[r2SCAN+rVV10] Ir1 Mo1 Ni1 (space group P2₁/m): D(E) averaged from about 0.2 eV below to about 0.2 eV above E_F = 0.726 states/eV per atom
[GFN1-xTB (tight binding)] GeSi4C5 (space group Cm) (remark: without LO-TO splitting): highest-frequency Γ mode without LO–TO splitting = 743 cm^-1
[evGW@r2SCAN] Cu1 Li1 O4 Sr2 (space group P4/mmm): calculated E_g (direct) = 3.293 eV
[HSE06 hybrid DFT] N1 O1 Sb1 (space group I2₁2₁2₁): average volume per atom = 20.5 A^3/atom
[r2SCAN+D3(BJ)] BiSe2 (space group R-3m): ρ = 7.410 g cm⁻³, mean nearest-neighbour (NN) spacing = 2.891 Å, lattice constant a = 4.036 Å, lattice parameter c = 34.97 Å, mean distance between the bismuth site and the 6 closest atoms = 2.891 Å
[BEEF-vdW] Al5 Au4 (space group P1̄): D(E) averaged from about 0.2 eV below to about 0.2 eV above E_F = 0.276 states/eV per atom
[DFT (PBEsol)] As2 K4 P1 Pb4 Sb1 (space group Cm): calculated E_g (direct) = 0.626 eV
[DFT (PBEsol)] Ga1 N1 O1 Zn1 (space group Pca2₁), +3% strain along the [100] axis, no transverse cell relaxation: calculated energy gap = 1.12 eV
[r2SCAN+rVV10] Ti4MnAu3 (space group P4/mmm) (remark: doubtful: it includes the strain energy of another functional's geometry): E_form = -0.39 eV per atom
[HISS] C₂H₆N₁₀S₂ (space group P1̄): calculated E_g (direct) = 3.741 eV
[SevenNet-l3i5 (machine-learned potential)] Nb₂AlC MAX phase: E_form = -0.55 eV per atom
[r2SCANh] Cd1 Mg7 S6 Se2 (space group P3m1): calculated E_g (direct) = 3.549 eV
[HSE06 hybrid DFT] In2Si2O7 (space group Fd-3m), at 15 GPa: average volume per atom = 9.0 A^3/atom [observed: In2Si2O7 (C2/m) at ambient pressure: volume 11.89 Å³/atom (300 K, diffraction)]
[DFT (PBEsol)] Al2 B2 Co1 Mn2 (space group Cmmm): lattice constant a = 2.857 Å, b lattice parameter = 16.69 Å, lattice parameter c = 2.825 Å, ρ = 6.025 g cm⁻³, mean nearest-neighbour (NN) spacing = 2.104 Å
[CAM-B3LYP] BaYSe2H (space group P4/mmm), on the lattice of BaYSe2F: calculated energy gap = 5.25 eV
[r2SCAN meta-GGA] Au1 Cu1 In2 Ni2 (space group P6̄m2): lattice constant a = 4.445 Å, lattice parameter c = 5.462 Å, ρ = 10.80 g cm⁻³, mean nearest-neighbour (NN) spacing = 2.566 Å
[DSH] scandium niobate (space group Cmmm), +1.6% strain along the [100] axis, no transverse cell relaxation: calculated E_g (direct) = 4.361 eV [observed: unstrained ScNbO4 (monoclinic wolframite-type, P2/c): band gap 4.8 eV (powder, UV-vis diffuse reflectance)]
[r2SCAN meta-GGA] Ba1 Ir2 Sn5 (space group Immm): D(E) averaged from about 0.2 eV below to about 0.2 eV above E_F = 0.373 states/eV per atom
[DFT (PBEsol)] Al1 Au1 Zr1 (space group Pnma): D(E) averaged from about 0.4 eV below to about 0.4 eV above E_F = 0.705 states/eV per atom
[MS-B86bl] Sn4Si7C (space group Pm): calculated energy gap = 0.00 eV
[HSE06 hybrid DFT] Hf1 Pd7 (space group Fm3̄m): calculated energy gap = 0.00 eV
[r2SCAN meta-GGA] Cd3 Mg1 Te4 (space group I4̄2m), (110) plane strained biaxially by +1.5%: electron band mass = 0.12 m0
[SevenNet-0 (machine-learned potential)] C1 Ge2 (space group C222₁) (remark: doubtful: it relaxed to a cell whose proportions differ from the given one's by over 8%): average volume per atom = 15.7 A^3/atom
[PET-MAD-S 1.6 (machine-learned potential)] Al1 C1 La1 (space group Cmcm): lowest zone-centre optic mode frequency (negative when imaginary) = 96.96 cm^-1